LaGe2BiO6 in R-3m
functional: DFT (r2SCAN)
effective mass of electrons: 0.70 m_0

Li2HgSiSe3Te in Cm
functional: DFT (PBEsol)
effective mass of electrons: 0.15 m_0

Hf2GeSiO8 in P-4m2, +0.5% biaxial strain in the (001) plane
functional: DFT (PBEsol)
effective mass of electrons: 0.58 m_0

Pb2CN2Cl2 in C2/m
functional: DFT (PBEsol)
effective mass of electrons: 0.65 m_0

SrCaAg2O4 in C2/m
functional: PBEsol+D3(BJ)
effective mass of electrons: 0.45 m_0

Mg2PSb3 in Cmc21
functional: hybrid DFT (HSE06)
effective mass of electrons: 0.42 m_0

Rb3NbO4 in I-42m
functional: SCAN+rVV10
effective mass of electrons: 0.58 m_0

C2N2Te3 in Pnma
functional: MS-PBEl
effective mass of electrons: 0.64 m_0

AgAlGeS4 in I-4, -1% uniaxial strain along [001]
functional: vdW-DF-C09
remark: doubtful
effective mass of electrons: 0.90 m_0

Bi2Ge3O9 in P63/m, (11-20) biaxial strain, ε = -3.6%
functional: r²SCAN+D3(BJ)
remark: doubtful
effective mass of electrons: 0.87 m_0

C16H6Cl2N4 in P21/c, pressurized to 3 GPa
functional: r²SCAN+D3(BJ)
effective mass of electrons: 1.74 m_0

C2Cl2FNS in P212121, +1.2% biaxial strain in the (001) plane
functional: r²SCAN+D3(BJ)
effective mass of electrons: 2.67 m_0

C16H12O2 in P21
functional: r²SCAN+D3(BJ)
remark: doubtful
effective mass of electrons: 4.51 m_0

AtBr2Cl in Cmc21
functional: DFT-LDA
remark: doubtful: it relaxed to a cell whose proportions differ from the given one's by over 8%
effective mass of electrons: 0.30 m_0

LaAu2InO4 in C2/m
functional: DFT (r2SCAN)
effective mass of electrons: 0.45 m_0

ZnSe (zinc monoselenide) in P42/mnm
functional: DFT (r2SCAN)
effective mass of electrons: 0.14 m_0
experimental value: ZnSe (F-43m): electron mass 0.13 m_e

Li2TlGaSe4 in Aem2
functional: DFT (PBEsol)
effective mass of electrons: 0.18 m_0

ordered Mg0.5Zn0.375Cd0.125Se in C2, ε = +4.5% along [001], all other strain components zero
functional: DFT (PBEsol)
effective mass of electrons: 0.13 m_0

MgSn2O3 in P4mm
functional: rev-vdW-DF2
effective mass of electrons: 0.86 m_0

MgIn2SiO6 in R-3
functional: TASK
effective mass of electrons: 0.36 m_0

Mg2Zn3O5 in Imm2
functional: revTPSS
effective mass of electrons: 0.23 m_0

CdAlNO in Pmc21
functional: DFT (r2SCAN)
effective mass of electrons: 0.24 m_0

ordered Rb0.5K2Li0.5As in R-3m
functional: LAK
effective mass of electrons: 0.19 m_0

ordered In0.5Al0.5N in C2/m
functional: DFT (PBEsol)
remark: doubtful
effective mass of electrons: 0.19 m_0

LaSnO2Br in Fmm2
functional: DFT (PBEsol)
effective mass of electrons: 0.73 m_0

LiYBr4 in P2/m
functional: DFT-LDA
remark: doubtful
effective mass of electrons: 0.98 m_0

ordered Hf0.75Zr0.25O2 in I-42m, (001) biaxial strain, ε = +1%
functional: DFT (PBEsol)
effective mass of electrons: 0.79 m_0

tetragonal lead tungsten oxide, -0.5% strain applied along the [001] axis
functional: DFT (PBEsol)
effective mass of electrons: 0.96 m_0

RbCdCO3H in P-6m2, lattice parameters set to KCdCO3H values
functional: DFT (r2SCAN)
effective mass of electrons: 0.37 m_0

In2GaBNP3 in P1, (010) biaxial strain, ε = +1%
functional: DFT (PBEsol)
remark: doubtful: the gap is so narrow that the bands may be inverted
effective mass of electrons: 0.18 m_0

Sr2ScNbO6 in Fm-3m
functional: LAK
effective mass of electrons: 0.67 m_0

Hg2Zn4S3Se3 in P3m1
functional: PBEsol+D3(BJ)
effective mass of electrons: 0.07 m_0